DFT results

HfSSe in P2/m, monoclinic was studied in MACE-MPA-0+D3(BJ) (machine-learned potential), where its mean atomic volume equals 22.6 Å3/atom.
Within GGA-PBE, LiCuIn₂Te₄ in I4̄, tetragonal is found to have a mean atomic volume of 32.5 Å3/atom.
When ZnTe (F-43m) is measured, the volume is 28.08 Å³/atom (diffraction). NaCl-type zinc telluride was studied in DFT-LDA, where its mean atomic volume equals 22.1 Å3/atom.
CoZnTe₂ in P4̄m2, tetragonal was studied in MACE-MPA-0 (machine-learned potential), where its formation enthalpy equals -0.12 eV per atom.
In₂BSb₂As in Imm2, orthorhombic was studied in r²SCAN, where its mean atomic volume equals 26.6 Å3/atom.
ZrTi₂N₃ in P3̄m1, trigonal ([0001] axis strained uniaxially by +1.5%) was studied in GGA-PBEsol, where its DOS near E_F (about ±0.2 eV) equals 0.362 states/eV per atom, its strain energy E_s equals 2.457 meV atom⁻¹ and its uniaxial stress σ (positive in tension) equals 5.392 GPa.
Within PET-OMat-S (machine-learned potential), FeVAs₂ in P3̄m1, trigonal is found to have a mean atomic volume of 14.9 Å3/atom.
Within DFT-LDA, PtAgRh₃ in R3m, rhombohedral is found to have a DOS near E_F (about ±0.2 eV) of 1.382 states/eV per atom.
InCu₇O₄ in C2/m, monoclinic ([001] axis strained uniaxially by -0.5%) was studied in MACE-MPA-0+D3(BJ) (machine-learned potential), where its mean atomic volume equals 13.7 Å3/atom.
BST50 in Fm3̄m, cubic (ε_biax = +2.4% in the (001) plane) was studied in MACE-MPA-0 (machine-learned potential), where its mean atomic volume equals 13.1 Å3/atom.
Experiment gives unstrained LuTaO4 (P2/c) a volume of 11.92 Å³/atom (diffraction). M'-lutetium tantalate in P2/c, monoclinic ([010] axis strained uniaxially by +1%) was studied in PET-MAD-S 1.6 (machine-learned potential), where its mean atomic volume equals 11.9 Å3/atom.
Sr₂InVO₆ in Fm3̄m, cubic was studied in PBE+D2, where its theoretical band gap equals 1.66 eV.
MgPbSe2 in R3m was studied in RPBE, where its mean atomic volume equals 35.2 Å3/atom.
Within PBE+D3(BJ), HfZrCl8 in P2 is found to have a shortest Zr–neighbor distance in the first coordination shell of 2.320 Å and a longest Zr–neighbour distance in the first coordination sphere of 2.675 Å.
strontium chloride in I4₁/amd, tetragonal was studied in GGA-PBE (remark: doubtful: it includes the strain energy of another functional's geometry), where its energy relative to the Pnnm phase equals 9.08 meV atom⁻¹.
WAl in Imma was studied in GGA-PBEsol, where its theoretical density equals 11.54 g/cm³, its mean nearest-neighbour distance equals 2.658 Å, its unit-cell edge length a equals 3.394 Å, its lattice parameter b equals 4.287 Å, its c equals 8.337 Å and its mean W-site bond distance (CN = 12) equals 2.804 Å.
Experimentally, Ni (Fm-3m) has a Debye temperature of 390 K (295 K). Within GGA-PBEsol, Ni in Fm-3m is found to have an elastic Debye temperature θ_D of 523.5 K.
TiTa₂Co₉ in P4/mmm, tetragonal (at 7.5 gigapascals) was studied in EAM (force field), where its mean atomic volume equals 12.0 Å3/atom.
rhombohedral LaAlO3 in R-3c (+1% uniaxial strain along [0001]) was studied in vdW-DF, where its strain energy E_s equals 1.187 meV atom⁻¹ and its uniaxial stress σ (positive in tension) equals 3.276 GPa.
4H-tin disulfide was studied in DFT-LDA, where its mean atomic volume equals 21.6 Å3/atom.
Within GGA-PBEsol, Sr₂TiRuO₆ in I4/m, tetragonal (ε_biax = -1.6% in the (001) plane) is found to have a mean atomic volume of 11.6 Å3/atom.
NaMnAs in P4/nmm, tetragonal ((110) biaxial strain, ε_∥ = +2.4%, ε_⊥ = 0) was studied in TASK, where its electron band mass equals 1.62 m_0.
Within GGA-PBEsol, a sheet of TiMoTe4 is found to have a DOS near E_F (about ±0.2 eV) of 0.638 states/eV per atom.
W3TaGeSi7 in Imm2 was studied in SevenNet-0 (machine-learned potential), where its polycrystalline shear modulus in the Voigt-Reuss-Hill approximation equals 58.75 GPa and its isotropic Young's modulus in the Voigt–Reuss–Hill (VRH) scheme equals 160.0 GPa.